DFT results

r2SCAN gives the CrTi2VN4(0 0 1) surface [I-4m2, #119] a surface energy σ of 1.53 J m⁻².

r2SCAN+rVV10 gives Rb2GeCl4 [Pnma, #62] an elastic shear modulus of 8 GPa and a Young modulus of 21 GPa.

DD-r2SCANH with spin-orbit coupling predicts that Tl4TiO4 [I-4, #82] has a calculated energy gap of 3.22 eV.

r2SCAN predicts that Ti5Ge3 [P63/mcm] has a ΔH_f of -0.75 eV per atom. In the lab, Ti5Ge3 (P63/mcm) shows a formation enthalpy of -558 kJ/mol (give or take 0.052, by the third law with an estimated entropy, at 298 K, by Knudsen effusion mass spectrometry).